First-principles data

- ordered Ga0.5Al0.5N (space group P3m1, no. 156), (0001) biaxial strain, ε = +1.5%: PBEsol volume 11.2 Å³/atom
- HgMnS2 (space group P3m1, no. 156): r²SCAN (remark: not the ground state) largest spin moment on one atom 4.245 μB
- ferroelectric lithium metaniobate (space group R3c, no. 161), under uniaxial strain of -3% in the [1-100] direction: PBEsol static dielectric constant 35.8 [observed: unstrained LiNbO3 (R3c): static permittivity 28 (single crystal, 298 K, component along modulating field)]
- AlC2Cr4Sn (space group P-6m2, no. 187): PBE+D2 density of states within about 0.2 eV of the Fermi level 0.913 states/eV per atom, spin polarisation near the Fermi level -10.28 %, largest spin moment on one atom 0.496 μB
- AlN2OTa (space group C2/m, no. 12), (001) biaxial strain, ε = +2.4%: SevenNet-l3i5 (machine-learned potential) volume 12.5 Å³/atom
- NbPS4 (space group I-4, no. 82), (001) biaxial strain, ε = +1%: PBEsol energy relative to the unstrained cell 0.142 meV/atom, mean in-plane stress, positive in tension 0.092 GPa
- Co3Cu (space group I4/mmm): PBEsol magnetic moment 1.25 μB/atom
- ordered Ba1.5Sr0.5MnO3 (space group Cc, no. 9): PBE+U magnetic moment 0.00 μB/atom
- CCr3N3Ta (space group P3m1, no. 156), under uniaxial strain of +1.6% in the [0001] direction: PET-MAD-S 1.6 (machine-learned potential) lowest optical phonon at the zone centre (negative if imaginary) 135.2 cm⁻¹
- Co3CuNi (space group R3m, no. 160): EAM (force field) (remark: without LO-TO splitting) highest zone-center phonon 302 cm-1
- 2H-Si0.5Ge0.5, -3.6% strain along the [0001] axis, no transverse cell relaxation: GFN1-xTB (tight binding) lowest optical phonon at the zone centre (negative if imaginary) 53.05 cm⁻¹
- Ag3Ni3Sn2 (space group Pm, no. 6): PBE formation energy 0.01 eV/atom
- CFe2SiSm (space group Cmcm, no. 63): PBE lattice constant a 3.841 Å, lattice constant b 10.46 Å, lattice constant c 6.794 Å
- Hf3N2 (space group R3m), +1.5% biaxial strain in the (0001) plane: PBE density of states within about 0.2 eV of the Fermi level 0.627 states/eV per atom, energy relative to the unstrained cell 6.966 meV/atom, mean in-plane stress, positive in tension 5.163 GPa
- Mo2Si6W (space group C222, no. 21), (010) biaxial strain, ε = -1.5%: PBEsol volume 13.0 Å³/atom
- AgF3Li2 (space group P-3m1, no. 164): PET-MAD-S 1.6 (machine-learned potential) volume 10.0 Å³/atom
- TaSbO5 (space group Pmc21): r²SCAN (remark: doubtful) computed smallest direct gap 2.701 eV
- Li2PbSi (space group P63/mmc, no. 194), pressurized to 2 GPa: CHGNet 0.3.0 (machine-learned potential) volume 20.1 Å³/atom
- Al2CdPt (space group P-3m1, no. 164): PBEsol computed band gap 0.00 eV
- CdMg2O3 (space group Immm, no. 71), (001) biaxial strain, ε = -3%: optB88-vdW hole mass (harmonic mean over directions) 1.348 m_e, energy relative to the unstrained cell 19.74 meV/atom, mean in-plane stress, positive in tension -9.782 GPa
- NiAs-type iron monoxide, under uniaxial strain of +3% in the [11-20] direction: PBE density of states within about 0.2 eV of the Fermi level 0.824 states/eV per atom, mean Fermi velocity 1.901 10⁵ m/s, largest spin moment on one atom 3.194 μB, energy relative to the unstrained cell 3.037 meV/atom, uniaxial stress, positive in tension 3.397 GPa [observed: FeO (Fm-3m): ordered moment 4.03 μB (for Fe, for the composition Fe₀.₉₉O, at 8 K, by neutron diffraction, on a powder)]
- α-beryllium dichloride: r²SCAN+D3(BJ) hole mass (harmonic mean over directions) 2.853 m_e
- ordered Si0.5Ge0.25Sn0.25 (space group Cm, no. 8), under uniaxial strain of -1% in the [100] direction: GFN1-xTB (tight binding) volume 24.5 Å³/atom
- FeTe6Zn5 (space group P3m1, no. 156): PET-OMat-S (machine-learned potential) formation energy -0.34 eV/atom